Calculated properties

* cubic GaP, under biaxial strain of -1.5% in the (001) plane: GFN1-xTB (tight binding) energy relative to the unstrained cell 3.485 meV/atom, mean in-plane stress, positive in tension -1.694 GPa
* hafnium germanide (Hf2Ge) (#140), under biaxial strain of +1.2% in the (001) plane: GGA-PBEsol lattice constant a 6.634 Å, lattice constant c 5.212 Å, density 12.44 g/cm³, mean distance to the nearest neighbour 2.753 Å, shortest distance from Ge to its first shell of neighbours 2.606 Å, longest distance from Ge to its first shell of neighbours 2.827 Å [experiment: unstrained Hf2Ge (CuAl2 type, I4/mcm): a = 6.574, c = 5.361 Å]
* rocksalt TiN (#225), +1% [111] uniaxial strain: GGA-PBEsol density of states within about 0.2 eV of the Fermi level 0.406 states/eV per atom, mean Fermi velocity 7.246 10⁵ m/s, Drude plasma energy (mean over directions) 7.869 eV, Drude plasma energy (in the basal plane) 7.924 eV, Drude plasma energy (along c) 7.758 eV, resistivity times mean free path, ρλ (mean over directions) 5.981 10⁻¹⁶ Ω m² [experiment: unstrained TiN (Fm-3m): plasma energy 7 eV]
* Ta-W-Mo-Rh compound TaWMoRh (#216): MACE-MPA-0 (machine-learned potential) volume 15.9 Å³ per atom
* B2 CoAl: GGA-PBEsol density of states within about 0.2 eV of the Fermi level 0.414 states/eV per atom, mean Fermi velocity 3.067 10⁵ m/s, shear modulus (Hill average) 119.0 GPa, Young's modulus (Hill average) 296.4 GPa, Poisson's ratio (Hill average) 0.246, longitudinal speed of sound in a polycrystal 7.459 km/s [experiment: Young's modulus 294 GPa (B2)]
* Zr2CN (P-3m1): r²SCAN volume 12.6 Å³ per atom
* zinc mercury selenide (ZnHg3Se4) (#215): PET-OMAD-S (machine-learned potential) shear modulus (Hill average) 17.07 GPa, Young's modulus (Hill average) 46.30 GPa, highest zone-centre vibration of the computed cell 193.1 cm⁻¹, energy of mixing from ZnSe and HgSe in the F-43m structure 9.475 meV/atom, Poisson's ratio (Hill average) 0.356, longitudinal speed of sound in a polycrystal 3.183 km/s
* W-Ru-Cu compound W2RuCu (#139), with the lattice vectors of Ta2RuCu: revPBE density of states within about 0.2 eV of the Fermi level 0.965 states/eV per atom, mean Fermi velocity 3.354 10⁵ m/s
* rocksalt ZrN: PET-OMAD-S (machine-learned potential) longitudinal speed of sound in a polycrystal 7.513 km/s, transverse speed of sound in a polycrystal 4.251 km/s, elastic Debye temperature 618.7 K [experiment: Debye temperature 515 K (calorimetric)]
* zincblende ZnTe, +1% [111] uniaxial strain: PET-MAD-S 1.6 (machine-learned potential) energy relative to the unstrained cell 0.778 meV/atom, uniaxial stress, positive in tension 0.826 GPa
* B2 YIn (Pm-3m): PET-OMAD-S (machine-learned potential) volume 25.4 Å³ per atom [experiment: volume 27.65 Å³/atom (diffraction)]
* alpha-GeTe (R3m): PBE0@PBE computed smallest direct gap 1.555 eV
* BAlP2 (#156): LDA (remark: doubtful: the gap is so narrow that the bands may be inverted) hole mass (harmonic mean over directions) 0.413 m_e
* dhcp Ag: EAM (force field) bulk modulus 104 GPa [experiment: Ag (phase not stated): bulk modulus 103.6 GPa (293 K, cubic, from single-crystal elastic constants)]
* cubic AlAs, at a pressure of 1 GPa: GGA-PBEsol mean lattice thermal conductivity at 300 K 74.33 W/(m K), mean lattice thermal conductivity at 300 K with a single isotope of each element 74.33 W/(m K) [experiment: AlAs (F-43m) at ambient pressure: thermal conductivity 84 W/(m K) (bulk, approximate value)]
* Pb4TeS3 (Pm-3m): PET-OMAD-S (machine-learned potential) volume 28.0 Å³ per atom
* In4P3As (#115): GGA-PBEsol density 4.992 g/cm³, mean distance to the nearest neighbour 2.561 Å, lattice constant a 4.197 Å, lattice constant c 11.84 Å, mean distance from the In site to its 4 nearest neighbours 2.568 Å
* rhombohedral KNbO3 (R3m): HSEsol computed band gap 3.44 eV
* rocksalt NaCl (#225), at a pressure of 6 GPa: SCAN hole mass (harmonic mean over directions) 1.111 m_e
* platinum indium phosphide (Pt5InP) (#123): optB88-vdW volume 16.4 Å³ per atom
* NaSbF6 (#225), at a pressure of 1.5 GPa: PBE0@PBE computed band gap 8.58 eV
* beryllium mercury sulfide (BeHgS2) (#160): GGA-PBE hole mass (harmonic mean over directions) 0.373 m_e
* Ni-Ti compound NiTi2 (#164): MACE-MPA-0 (machine-learned potential) volume 14.8 Å³ per atom [experiment: NiTi2 (Fd-3m): volume 15.11 Å³/atom (diffraction)]
* rocksalt MgS: PBEsol+D3(BJ) computed band gap 2.73 eV
* cuprite Cu2O, at a pressure of 16 GPa: HSE computed band gap 2.12 eV [experiment: Cu2O (Pn-3m) at ambient pressure: band gap 2.1 eV (298 K)]
* Rb4IBr3 (#221): PET-OMAD-S (machine-learned potential) transverse speed of sound in a polycrystal 1.365 km/s, elastic Debye temperature 130.0 K
* rocksalt CdO, at a pressure of 2 GPa: r²SCAN lattice constant a 4.686 Å, density 8.292 g/cm³, mean distance to the nearest neighbour 2.343 Å, shortest distance from Cd to its first shell of neighbours 2.343 Å, longest distance from Cd to its first shell of neighbours 2.343 Å, change in volume -1.297 % [experiment: CdO (Fm-3m) at ambient pressure: a = 4.695 Å (298 K), density 8.15 g/cm³ (293 K, crystalline)]
* nickel cadmium nitride (Ni3CdN) (#221): AM05 volume 10.9 Å³ per atom [experiment: volume 11.40 Å³/atom (diffraction)]
* antifluorite Li2Se, +0.8% [001] uniaxial strain: GGA-PBE hole mass (harmonic mean over directions) 0.588 m_e, energy relative to the unstrained cell 0.206 meV/atom, uniaxial stress, positive in tension 0.474 GPa
* Nb-W-Rh-Al compound NbWRhAl (#99): GGA-PBEsol bulk modulus 217 GPa
* scandium indium nitride (ScInN2) (#160), at a pressure of 5 GPa: vdW-DF-cx volume 14.6 Å³ per atom
* NaS4I (#141): GGA-PBE computed band gap 0.00 eV